First-principles data

formula; space group; case; theory; calculated electronic band gap [eV]; expt.
orthorhombic BaGaF5 (barium gallium fluoride); #19; -; DFT-r2SCAN; 7.11; -
Pd2As3P; R-3; -; DFT-r2SCAN; 0.00; -
cubic intermetallic TiNiBi; #216; -; DFT-HSE06; 0.00; -
orthorhombic PbSnS3 (lead tin sulfide); #62; -; DFT-HSE06; 1.60; band gap = 1.05 eV (orthorhombic)
Zn2CO4; Pnma; -; DFT-HSE06; 5.03; -
defect chalcopyrite HgIn2Te4; -; -; DFT-HSE06; 1.30; band gap = 0.86 eV
cubic ZnSc2S4 (zinc scandium sulfide); #227; start: r²SCAN; GW (G₀W₀@r2SCAN); 2.08; band gap = 2.07 eV (powder, diffuse reflectance)
trigonal CdAl2PoTe3; #156; -; HSE06+D3; 0.56; -
chalcopyrite CuGaS2; I-42d; -; DFT-HSE06; 2.14; band gap = 2.53 eV
monoclinic Pb7HgI16 (lead mercury iodide); #12; -; DFT-HSE06; 2.20; -
rhombohedral NaTa(BO3)2; #148; -; DFT-HSE06; 5.69; -
tetragonal ZrVGe (zirconium vanadium germanide); #129; -; DFT-PBE; 0.00; -